DFT (r2SCAN) run on LiIrSe2 [Pnma] finished: theoretical minimum direct band gap = 0.99 eV
r2SCAN+rVV10 run on Pb2TlO2Cl3 [C2/m] finished: formation enthalpy = -1.23 eV atom⁻¹
hybrid DFT (HSE06) run on AlHF2 [P-1] finished: theoretical minimum direct band gap = 6.31 eV
DFT (r2SCAN) run on Ag4O5Se [I-4] finished: formation enthalpy = -0.39 eV atom⁻¹
DFT (r2SCAN) run on TaON [P213] finished: atomic volume = 10.5 A^3/atom; vs lab value: TaON (P21/c): volume = 10.66 Å³/atom (diffraction)
r2SCAN+rVV10 run on RhNb3 [Pm-3n], (110) face finished: γ_surf = 3.16 J/m^2
DFT-PBE run on MgCu2-type Al2Sr, (111) face finished: γ_surf = 0.75 J/m^2
VASP (PBEsol with hybrid band edges) run on magnesium-doped GaN with a dopant concentration of 10^17 cm⁻³, annealed at 800 °C after growth at 1250 °C, an anion share of 0.9 and a hydrogen partial pressure of 10^−2 bar (remark: hydrogen from H2 or its compound with the anion, whichever gives it the lower chemical potential) finished: acceptor ionization energy = 0.529 eV